When a neutral Te-on-Mo antisite in WMoS2Te2 in P-6m2 (24-atom cell) is calculated with PBE+D3(BJ), the average nearest-neighbor outward relaxation at the defect site is 0.284 angstrom and the maximum atomic displacement in the host lattice is 0.429 angstrom.

When Sn5Si3 in P-43m is calculated with PET-OMat-S (machine-learned potential), the Voigt–Reuss–Hill shear modulus is 30.53 GPa, the Young's modulus (Voigt–Reuss–Hill average) is 75.02 GPa, the largest normal-mode wavenumber at the simulation cell's Brillouin-zone center is 316.5 cm-1 and the mixing energy relative to Si and Sn in the Fd-3m structure is 145.4 meV atom⁻¹.

We ran PET-OMat-S (machine-learned potential) on K5Sr2Bi3 in I4/mmm and found that its volume is 45.4 Å³ per atom.

We ran PW91 on a (101) slab of phi-AgIn2 (13.4-Å-thick slab) (remark: doubtful: it includes the strain energy of another functional's geometry) and found that its surface energy per unit area is 0.44 J/m^2.

When NaGdSSe in R3m is calculated with DFT-PBEsol, the largest on-site spin moment is 6.774 μ_B.

We ran DFT-PBEsol on a neutral vacancy on the tellurium sublattice (next to 3 Sb and 3 Te) in GST124 in R-3m (simulation box of 28 atoms) and found that its density of electronic states g(E) within roughly 0.4 eV on either side of the Fermi level is 0.520 states/eV per atom.

When scandium-site titanium in thortveitite (scandium disilicate) in C2/m (1/10 substitution) is calculated with RPBE, the total spin moment ms of the cell is 1 μ_B and the largest on-site spin moment is 0.883 μ_B.

When the (11-20) surface of MoN in P63/mmc (5.7 Å film) is calculated with DFT-PBEsol, the average nearest-neighbour interatomic distance is 2.065 angstrom, the extent of the slab's atomic coordinates along the surface normal is 4.083 angstrom and the min. internuclear distance is 2.051 angstrom.

When Mg2ZnCd3O6 in Cm is calculated with DFT-PBE, the computed band gap is 0.72 eV.

When La2NiPd3Zn3Ge3 in P3m1 is calculated with PET-OMat-S (machine-learned potential), the K0 is 91 GPa.

When gallium-site tin in ScInGaAlS6 in R3 (1/4 substitution) is calculated with AM05, the computed maximum bandgap in the neighbourhood of the Fermi energy is 0.997 eV and the computed energy gap between occupied and unoccupied states is 0.000 eV.

When a (11-20) slab of BeZn3S3Se in R3m (9.4-Å-thick slab) is calculated with DFT-PBEsol, the surface energy per unit area is 0.41 J/m^2.

We ran AM05 on Ag4LiZn3 in Im-3m and found that its density of electronic states g(E) within roughly 0.4 eV on either side of the Fermi level is 0.282 states/eV per atom.

We ran DFT (LDA) on the (11-20) surface of Cd2SeTe in P3m1 (6.6 Å film) and found that its average nearest-neighbour interatomic distance is 2.610 angstrom, its extent of the slab's atomic coordinates along the surface normal is 4.950 angstrom and its min. internuclear distance is 2.542 angstrom.

When Rb4F2BrCl in P4/m is calculated with SevenNet-0 (machine-learned potential) (remark: doubtful: the cell and its end members may not have kept one structure), the mixing enthalpy with respect to P4/mbm Rb2FBr and P4/mbm Rb2FCl is 1.046 meV atom⁻¹.

When a (11-20) slab of MgCd2ZnO4 in P3m1 (8.5-Å-thick slab) is calculated with DFT-PBEsol, the ionization potential (IP) is 5.59 eV.

When a free-standing 2D crystal of Ge3SSeTe in P3m1 (2 layers thick) is calculated with r²SCAN+rVV10, the computed band gap is 0.00 eV.

We ran Stillinger-Weber (force field) on Zn2Cd3S4Te in I-4m2 and found that its volume is 24.2 Å³ per atom.

When W3CrMo2N6 in R3 is calculated with DFT-r2SCAN, the density of electronic states g(E) within roughly 0.4 eV on either side of the Fermi level is 0.525 states/eV per atom.

We ran LAK on Al6As4BiSb in C222 (remark: doubtful: it includes the strain energy of another functional's geometry) and found that its E_form is -0.36 eV atom⁻¹.

We ran DFT-PBEsol on a neutral vacancy on the oxygen sublattice (site 2 of 2) in trirutile magnesium antimonate (pure-element reservoirs, 36-atom supercell) and found that its formation enthalpy is 3.73 eV.

When a neutral Ge interstitial in Ge7Si3 in Cm (30-atom cell) is calculated with DFT-PBEsol, the maximum atomic displacement in the host lattice is 1.471 angstrom.

When Mo2Se3Te in Pmm2 is calculated with SevenNet-l3i5+D3(BJ) (machine-learned potential), the Voigt–Reuss–Hill shear modulus is 15.75 GPa and the Young's modulus (Voigt–Reuss–Hill average) is 42.32 GPa.

We ran rev-vdW-DF2 on substitutional gallium in germanium in R-3m (12.5% Ga doping, +1.6% biaxial strain in the (111) plane) and found that its computed energy gap between occupied and unoccupied states is 0.000 eV.

When a (100) slab of Li3AgCl3Br in I4mm (12.9-Å-thick slab) is calculated with DFT-PBE, the electron affinity is 3.20 eV.

When ScInGeSiO7 in P1 is calculated with DFT-PBEsol, the volume is 12.2 Å³ per atom.

When a (111) slab of Cu3Au-type NbIr3 (9.1-Å-thick slab) is calculated with PW91 (remark: doubtful: it includes the strain energy of another functional's geometry), the surface energy per unit area is 2.81 J/m^2.

We ran DFT-PBEsol on ZnTe in F-43m and found that its volume is 27.9 Å³ per atom. In the lab, it shows a volume of 28.22 Å³/atom (diffraction).

We ran DFT-PBEsol on a neutral vacancy on the indium sublattice in In2GaAlO6 in P-6m2 (simulation box of 30 atoms) and found that its computed maximum bandgap in the neighbourhood of the Fermi energy is 1.988 eV and its computed energy gap between occupied and unoccupied states is 0.000 eV.

When a (11-20) slab of MgZn4S5 in R3m (5.7-Å-thick slab) is calculated with PBEsol+D3(BJ) (remark: doubtful: it includes the strain energy of another functional's geometry), the surface energy per unit area is 0.92 J/m^2.

We ran DFT-PBEsol on a (0001) slab of ZrTi3 in P6_3/mmc (4.7-Å-thick slab) and found that its surface energy per unit area is 1.81 J/m^2.

When a neutral indium antisite on the copper site (site 3 of 4) in InCu7O4 in C2/m (pure-element reservoirs, 24-atom supercell) is calculated with PBE+D3(BJ) (remark: doubtful: it includes the strain energy of another functional's geometry), the formation enthalpy is -0.17 eV.